Calculated properties

DFT (PBEsol) gives HfSn₇B₄N₄ (Cm) a volume per atom of 16 Å^3/atom.
DFT (PBEsol) predicts that WIr (Cmmm) has a volume per atom of 15 Å^3/atom. Experimentally, WIr (Pmma) has a volume of 14.78 Å³/atom (diffraction).
r2SCAN+D3(BJ) predicts that WMoSSe₃ (P2₁/m) has a volume per atom of 20 Å^3/atom.
DFT (r2SCAN) predicts that Cu2Pt3Ag4 (Imm2) has a volume per atom of 15 Å^3/atom.
BEEF-vdW gives Mg4Nb4Fe3RuNi4 (P-43m) a volume per atom of 14 Å^3/atom.
DFT (PBEsol) predicts that In₅GaSb₆ (C2) has a volume per atom of 34 Å^3/atom.
DFT (PBEsol) predicts that KVSe₂ (P6₃/mmc) has a volume per atom of 21 Å^3/atom.
hybrid DFT (HSE06) predicts that Al₂InGa₃PAs₅ (R3) has a volume per atom of 23 Å^3/atom.
DFT (r2SCAN) gives Pt₆AlIn (Fm3̄m) a volume per atom of 15 Å^3/atom.
SCC-DFTB (tight binding) gives Ag₄Si (P4̄2₁c) a volume per atom of 19 Å^3/atom.
DFT (PBEsol) predicts that V2Cr3MoMn6 (I4mm) has a volume per atom of 11 Å^3/atom.
DFT (PBEsol) gives Li3Bi (Cmcm) a volume per atom of 21 Å^3/atom.
EAM (force field) gives AgAuAl (Fmm2) a volume per atom of 17 Å^3/atom.
hybrid DFT (HSE06) predicts that PdRu₆ (C2/m) has a volume per atom of 13 Å^3/atom.
hybrid DFT (HSE06) gives Ag₂InGa₂Sn₃ (C222) (remark: doubtful: it relaxed to a cell whose proportions differ from the given one's by over 8%) a volume per atom of 23 Å^3/atom.
SevenNet-0 (machine-learned potential) predicts that Co₄Ni₆CuRu (I4/mmm) has a volume per atom of 11 Å^3/atom.
PET-OMat-S (machine-learned potential) predicts that Co₄NiCu₂ (C2/m) has a volume per atom of 11 Å^3/atom.
DFT (PBEsol) predicts that Cu3AgHg2Sn2S4Se4 (P1) has a volume per atom of 23 Å^3/atom.
HSE12s gives HfZr₃Co₄Ni₄In₄ (P4̄3m) a volume per atom of 16 Å^3/atom.
DFT (r2SCAN) gives In₄TeS₃ (Fmm2) a volume per atom of 28 Å^3/atom.
PET-MAD-S 1.6+D3(BJ) (machine-learned potential) gives At2Br5Cl (Cm) a volume per atom of 35 Å^3/atom.
PET-OMat-S (machine-learned potential) predicts that Ru₅Co₃ (P3m1) has a volume per atom of 13 Å^3/atom.
DFT (PBEsol) predicts that MgCdS₂ (Cm) has a volume per atom of 24 Å^3/atom.
GAM predicts that SrCaSi (P6̄2m) has a volume per atom of 31 Å^3/atom. In the lab, SrCaSi (Pnma) shows a volume of 30.63 Å³/atom (diffraction).